CuPt-ordered GaAlAs₂ (-1.5% uniaxial strain along [1-100]) was studied in PBE, where its lowest Γ-point phonon frequency excluding acoustic modes (imaginary reported as negative) equals 64.52 cm-1. Within revPBE, hexagonal CrSi₂ is found to have an electron band mass of 0.82 m_0. When it is measured, the electron mass is 7 m_e (C40, density-of-states, approximate). Ta2NbPN2 [Pm] was studied in r2SCAN, where its D(E) averaged from about 0.2 eV below to about 0.2 eV above E_F equals 0.217 states/eV per atom. Within PBEsol, rhombohedral Fe₃Co₂O₅ [#166] (remark: doubtful) is found to have a spin polarization near the Fermi level of -87.86 %. Within PBEsol, NaCl (remark: doubtful; without LO-TO splitting) is found to have a highest phonon wavenumber at q = 0 (without LO–TO splitting) of 167 cm-1. Experimentally, NaCl (Fm-3m) has a highest zone-centre phonon of 164 cm⁻¹ (film, far-infrared transmission). A sheet of GeSb2Te4 was studied in revTPSS (remark: doubtful), where its electron affinity (EA) equals 4.54 eV. MnP-type NiSi [#62] (-2.4% biaxial strain in the (001) plane) was studied in rSCAN, where its D(E) averaged from about 0.2 eV below to about 0.2 eV above E_F equals 0.273 states/eV per atom. Within rev-vdW-DF2, AuTlAsCl [P3m1] (at 2 GPa) is found to have a volume change of -7.729 %. Within PBEsol, perovskite CsCdF₃ (-1% uniaxial strain along [110]) is found to have a cell volume per atom of 17.8 Å3/atom. cubic Fe₃SnC [#221] was studied in optB86b-vdW, where its cell volume per atom equals 11.1 Å3/atom. tetragonal perovskite PbTiO₃ was studied in PBE, where its lowest Γ-point phonon frequency excluding acoustic modes (imaginary reported as negative) equals 93.65 cm-1. Within PBEsol, an atomically thin sheet of AlCl₃ (+1% biaxial strain in its plane) is found to have a lowest Γ-point phonon frequency excluding acoustic modes (imaginary reported as negative) of 108.3 cm-1.